Computed values

rock-salt aluminium nitride | PBE | V/N: 8.4 Å³ per atom [experimental value: AlN (P63mc): volume = 10.43 Å³/atom (diffraction)]
Au₂ZnSiS₄ (I-42m, #121) | r2SCAN | V/N: 20.4 Å³ per atom
Sr2GaTaO6 (I4/m) | SevenNet-l3i5 (machine-learned potential) | V/N: 12.7 Å³ per atom [experimental value: volume = 12.27 Å³/atom (298 K, diffraction)]
Janus SnSSe (P3m1), +1.2% uniaxial strain along [11-20] | PBEsol+D3 | V/N: 23.5 Å³ per atom
GeSnS₃Se (P3m1, #156), biaxially strained by -4.5% in the (0001) plane | PET-MAD-S 1.6+D3(BJ) (machine-learned potential) | V/N: 20.7 Å³ per atom
TaWMoN₃ (R3, #146), biaxially strained by -0.75% in the (0001) plane | optB88-vdW | V/N: 10.4 Å³ per atom
rock-salt tantalum(IV) carbide (Fm-3m, #225), uniaxial strain ∥ [001]: +3% | revPBE | V/N: 11.6 Å³ per atom [experimental value: unstrained TaC (Fm-3m): volume = 11.04 Å³/atom (diffraction)]
LaTe (lanthanum monotelluride) (P6₃mc, #186) | PBEsol (remark: doubtful: it relaxed to a cell whose proportions differ from the given one's by over 8%) | V/N: 40.9 Å³ per atom [experimental value: LaTe (Fm-3m): volume = 33.11 Å³/atom (diffraction)]